DFT results

optB86b-vdW gives MgS (F-43m) a theoretical smallest direct band-gap energy E<sub>g</sub>,dir of 3.44 eV. HSE06+D3 predicts that diamond-cubic germanium has a theoretical smallest direct band-gap energy E<sub>g</sub>,dir of 1.07 eV. HSE06+D3 predicts that rock salt strontium sulphide has a theoretical smallest direct band-gap energy E<sub>g</sub>,dir of 3.89 eV. As measured, it has a smallest direct gap of 4.83 eV (NaCl structure, 2 K, at X). HISS predicts that Sr<sub>2</sub>SnS<sub>3</sub>F<sub>2</sub> (Pnma) (geometry: r2SCAN) has a theoretical smallest direct band-gap energy E<sub>g</sub>,dir of 3.72 eV. PBE0 predicts that Ga<sub>2</sub>Sn<sub>2</sub>S<sub>5</sub> (Pna2<sub>1</sub>) has a theoretical smallest direct band-gap energy E<sub>g</sub>,dir of 3.09 eV. DFT-PBE gives Sr5Nb4O15 (P-3c1) a theoretical smallest direct band-gap energy E<sub>g</sub>,dir of 3.00 eV. Experiment gives it an optical gap of 4.04 eV (at an unstated temperature, from the onset of diffuse reflectance, on a powder). DD-r2SCANH predicts that thallium bismuth telluride (TlBiTe<sub>2</sub>) (R-3m) (structure from r2SCAN with the rVV10 vdW correction) has a theoretical smallest direct band-gap energy E<sub>g</sub>,dir of 0.70 eV. G0W0 from r2SCAN gives bismuth telluride chloride (BiTeCl) (P6<sub>3</sub>mc) (structure from r2SCAN with the rVV10 vdW correction) a theoretical smallest direct band-gap energy E<sub>g</sub>,dir of 2.13 eV. Experiment gives it a band gap of 0.7 eV (polar hexagonal layered, optical spectroscopy). G0W0 from r2SCAN gives chalcopyrite CdGeAs2 (I-42d) (on the r2SCAN+rVV10 structure) a theoretical smallest direct band-gap energy E<sub>g</sub>,dir of 0.42 eV. Measurements on it find a band gap of 0.53 eV (chalcopyrite, 298 K). PBE+D3 predicts that Ba<sub>3</sub>MgSb<sub>2</sub>O<sub>9</sub> (P6<sub>3</sub>/mmc) has a theoretical smallest direct band-gap energy E<sub>g</sub>,dir of 2.93 eV. G0W0 from PBE predicts that indium(I) iodide (InI) (Cmcm) (structure from r2SCAN with the rVV10 vdW correction) has a theoretical smallest direct band-gap energy E<sub>g</sub>,dir of 1.92 eV. vdW-DF-cx predicts that nickel(II) sulfate (NiSO<sub>4</sub>) (Cmcm) has a theoretical smallest direct band-gap energy E<sub>g</sub>,dir of 1.17 eV. AM05 predicts that cesium bismuth telluride (CsBi<sub>4</sub>Te<sub>6</sub>) (C2/m) has a theoretical smallest direct band-gap energy E<sub>g</sub>,dir of 0.42 eV. Measurements on it find a band gap of 0.1 eV (approximate value). evGW0 predicts that In<sub>2</sub>BP<sub>3</sub>O<sub>12</sub> (P6<sub>3</sub>/m) (geometry: r2SCAN) has a theoretical smallest direct band-gap energy E<sub>g</sub>,dir of 7.86 eV. B3LYP predicts that bismuth thiophosphate (BiPS<sub>4</sub>) (Ibca) has a theoretical smallest direct band-gap energy E<sub>g</sub>,dir of 2.98 eV. DFT-HSE06 predicts that alpha-Mg3Bi2 (P-3m1) has a theoretical smallest direct band-gap energy E<sub>g</sub>,dir of 0.30 eV. CAM-B3LYP gives platinum diarsenide (PtAs<sub>2</sub>) (Pa-3) (geometry: r2SCAN) a theoretical smallest direct band-gap energy E<sub>g</sub>,dir of 3.52 eV. rVV10 gives CaC2 (I4/mmm) a theoretical smallest direct band-gap energy E<sub>g</sub>,dir of 2.35 eV. HSEsol predicts that ferroelectric tin hypothiodiphosphate has a theoretical smallest direct band-gap energy E<sub>g</sub>,dir of 2.63 eV. r2SCAN0 predicts that strontium lithium nitridoaluminate (LiSrAl<sub>3</sub>N<sub>4</sub>) (P-1) (geometry: r2SCAN) has a theoretical smallest direct band-gap energy E<sub>g</sub>,dir of 5.45 eV. G0W0 from r2SCAN, plus r2SCAN's shift by spin-orbit coupling predicts that orthorhombic cesium lead tribromide (Pnma) (structure from r2SCAN with the rVV10 vdW correction) has a theoretical smallest direct band-gap energy E<sub>g</sub>,dir of 2.56 eV. B3LYP predicts that thorium oxyselenide (ThOSe) (P4/nmm) has a theoretical smallest direct band-gap energy E<sub>g</sub>,dir of 2.25 eV. Experiment gives it a band gap of 1.65 eV (single crystal, single-crystal optical absorption). G0W0 from r2SCAN, plus r2SCAN's shift by spin-orbit coupling predicts that scheelite-type strontium molybdate (I4<sub>1</sub>/a) (geometry: r2SCAN) has a theoretical smallest direct band-gap energy E<sub>g</sub>,dir of 6.22 eV. rVV10 predicts that Sr<sub>2</sub>ZnSn<sub>2</sub>OS<sub>6</sub> (P-42<sub>1</sub>m) has a theoretical smallest direct band-gap energy E<sub>g</sub>,dir of 1.69 eV. In the lab, Sr2ZnSn2OS6 (P-421m) shows a band gap of 3.52 eV.